SnGe₂SiO₈ (C2, monoclinic); SevenNet-0 (machine-learned potential); energy of formation: -1.9 eV per atom
CoMnCTe (Pmn2₁, orthorhombic); MACE-MPA-0 (machine-learned potential); energy of formation: 0.2 eV per atom
TiSi₂O₆ (C222, orthorhombic), P2 ordering, 33% unlike pairs; SCAN (remark: doubtful: it includes the strain energy of another functional's geometry); energy of formation: -3.1 eV per atom
ordered W₀.₇₅Mo₀.₂₅Si₂ (P2/m, monoclinic); DFT-LDA (remark: doubtful: it includes the strain energy of another functional's geometry); energy of formation: -0.5 eV per atom
antiperovskite Ca₃PbO (Pm3̄m, cubic); revTPSS; energy of formation: -1.6 eV per atom
Hf₂Si₂Ge₃C (Fmm2, orthorhombic); PET-OMat-S (machine-learned potential); energy of formation: 0.2 eV per atom
PbRuO₃ (Pm3̄m, cubic); GGA-PBEsol (remark: doubtful); energy of formation: -1.0 eV per atom
CrZrHfN₃ (P3m1, trigonal); r²SCAN (remark: doubtful: it includes the strain energy of another functional's geometry); energy of formation: -1.6 eV per atom
Ga₆P₂AsSb₃ (Pmm2, orthorhombic); GGA-PBEsol; energy of formation: -0.2 eV per atom
ZrTiSiGe (Pmmm, orthorhombic); GGA-PBE (remark: doubtful: it includes the strain energy of another functional's geometry); energy of formation: -0.5 eV per atom
ordered Nb₀.₅Ta₀.₅Si (Pmm2, orthorhombic); GGA-PBEsol; energy of formation: -0.4 eV per atom
TiZrCrN₃ (P3m1, trigonal); GGA-PBE; energy of formation: -1.2 eV per atom
Sn4SSe3 (Pm); rev-vdW-DF2; energy of formation: -0.5 eV per atom
Zn3SSeTe (Imm2); TPSS (remark: doubtful: it includes the strain energy of another functional's geometry); energy of formation: -0.6 eV per atom
ZrAl₂ (Fd3̄m, cubic); DFT-LDA; energy of formation: -0.6 eV per atom [expt.: ZrAl2 (P63/mmc): formation enthalpy -169 kJ/mol (give or take 0.023, at 298 K, by solution calorimetry)]
Zr₁₂MnCoTe₄ (P6̄2m, hexagonal); GGA-PBE (remark: doubtful: it includes the strain energy of another functional's geometry); energy of formation: -0.5 eV per atom